According to HSE, Cd substituting for W in SrWO4 (space group C2/c) (1 in 4) (remark: doubtful) has a theoretical widest gap near the Fermi level of 2.826 eV.

At the r2SCAN0 level, neutral antisite Se on the Hg sublattice (next to 4 Te) in Hg2SeTe (space group R3m, #160) (32 atoms per supercell) shows a theoretical widest gap near the Fermi level of 1.086 eV and a theoretical gap between filled and empty levels of 1.086 eV.

At the RS-DDH level, Sb substituting for Nb in Ca2Nb2O7 (space group Fd-3m) (1 in 8) shows a theoretical widest gap near the Fermi level of 3.388 eV and a theoretical gap between filled and empty levels of 3.388 eV. In experiments on undoped Ca2Nb2O7 (phase not stated), the band gap is 4.3 eV (powder).

According to HSE, Al on the Ga site in gallium sesquisulfide (space group I41md, #109) (1 out of 16) has a theoretical widest gap near the Fermi level of 3.673 eV and a theoretical gap between filled and empty levels of 3.673 eV. Measurements on undoped Ga2S3 (monoclinic, Cc) find a band gap of 3.05 eV (single crystal, 300 K, thermoreflectance).